Calculations on the Ti3Se4(0001) surface (P6_3/m) (7.1 Å slab) with LDA yield a computed bandgap energy of 0.00 eV. As measured, bulk Ti3Se4 (C2/m) has a band gap of 0 eV (metallic, no gap). Calculations on an atomically thin sheet of PbSnO2 (P2_1/m) (2L) with LDA yield a computed bandgap energy of 1.28 eV. Calculations on the GeSiN2O(010) surface (Cm) (6.0 Å slab) with HSE06 yield a computed bandgap energy of 3.18 eV. With HSE06@PBE, we obtain for the CsKH2F4(100) surface (I422) (5.9 Å slab) (remark: doubtful: the cells may differ in a second way, such as a distortion that only some of them made, so their differences needn't come from the stated change) a computed bandgap energy of 8.56 eV. With SCAN, we obtain for Rb2AgInBr3Cl3 (Fmm2) a computed bandgap energy of 0.87 eV. Calculations on an atomically thin sheet of WMoSe2Te2 (Pmn2_1) (1L) with PBE+D3(BJ) yield a computed bandgap energy of 0.15 eV. With HSE06@PBE, we obtain for the zinc-blende Si0.5Ge0.5(110) surface (F-43m) (hydrogen-terminated film, 5.9 Å thick) a computed bandgap energy of 2.16 eV. In experiments on Si0.5Ge0.5 (alloy, amorphous), the optical gap is 1.43 eV (film, hydrogenated a-Si,Ge:H, about 50 at.% Ge, magnetron sputtered, Tauc plot). With r2SCAN0, we obtain for K4Mg3NiF12 (Im-3m) a computed bandgap energy of 8.75 eV. With optB88-vdW, we obtain for ordered Zr0.25Ti0.75N (C2/m) a computed bandgap energy of 0.00 eV. Calculations on an atomically thin sheet of aluminum fluoride oxide (AlOF) (Pmmn) (1L) with PBE0@PBE yield a computed bandgap energy of 8.23 eV. With LDA, we obtain for the ordered AlP0.5As0.5(11-20) surface (R3m) (13.8 Å slab) a computed bandgap energy of 0.82 eV. With LDA, we obtain for a sheet of PTeAsSe2 (Cm) (2 layers) a computed bandgap energy of 0.20 eV. Calculations on LaNi2As2 (P4/nmm) with PBEsol yield a computed bandgap energy of 0.00 eV. With PBE+D3(BJ), we obtain for an atomically thin sheet of Bi3SbSe2Te4 (Pm) (2L) a computed bandgap energy of 0.47 eV. Calculations on In3Ga3AsPSb4 (Cm) with r²SCAN yield a computed bandgap energy of 0.00 eV. Calculations on the In3NAs2(100) surface (Imm2) (4.0 Å slab) with HSE03 yield a computed bandgap energy of 2.12 eV. With LDA, we obtain for the B2 AlRu(110) surface (10.5 Å slab) a computed bandgap energy of 0.00 eV. As measured, bulk AlRu (Pm-3m) has a band gap of 0 eV (metallic, no gap). With PBE, we obtain for a film with its surfaces parallel to the (11-20) planes of LiPt (t ≈ 8 Å, outermost Li atoms replaced with Ag) a computed bandgap energy of 0.00 eV. With RPBE, we obtain for the ordered Mg0.25Zn0.75S(11-20) surface (P3m1) (3.8 Å slab) a computed bandgap energy of 3.78 eV. In experiments on Mg0.25Zn0.75S (alloy, P63mc), the band gap is 3.95 eV (film, 300 K, optical transmission). With r²SCAN, we obtain for HfGe2TiO8 (C222) a computed bandgap energy of 3.34 eV. Calculations on an atomically thin sheet of Al2InGaSe4 with HSE06 yield a computed bandgap energy of 2.74 eV. With vdW-DF-C09, we obtain for ReAg2Cl6 (R-3) a computed bandgap energy of 0.45 eV. With PBE+D2, we obtain for YInGa4Al2N8 (Cm) a computed bandgap energy of 1.64 eV. Calculations on a sheet of In3Se2S (Cm) (1 layer) with PBE0@PBE yield a computed bandgap energy of 3.07 eV. Calculations on K2HCl (R-3m) with r²SCAN yield a computed bandgap energy of 4.21 eV. Calculations on zinc monosulfide (ZnS) (Cmc2_1) with GLLB-SC yield a computed bandgap energy of 3.83 eV. Measurements on ZnS (phase not stated) find a band gap of 3.6 eV (300 K). Calculations on the (001) surface of galena (PbS) (Fm-3m) (8.8 Å film) with LDA yield a computed bandgap energy of 0.86 eV. In the lab, bulk PbS (Fm-3m) shows a band gap of 0.41 eV (powder, diffuse reflectance). Calculations on zinc-blende cadmium(II) telluride (F-43m) with PBE0@PBE yield a computed bandgap energy of 2.19 eV. In experiments on it, the band gap is 1.5 eV (sphalerite, at Γ). With PBEsol, we obtain for K5AuP2 (P6_3/mmc) a computed bandgap energy of 0.55 eV. With HSE06, we obtain for InSbSeTe2 (R3m) a computed bandgap energy of 0.45 eV. Calculations on the In2AlSbAs2(11-20) surface (P3m1) (6.6 Å slab) with HSE06 yield a computed bandgap energy of 1.04 eV. Calculations on the TlSbPBr(11-20) surface (R3m) (7.9 Å slab) with PBEsol yield a computed bandgap energy of 1.08 eV.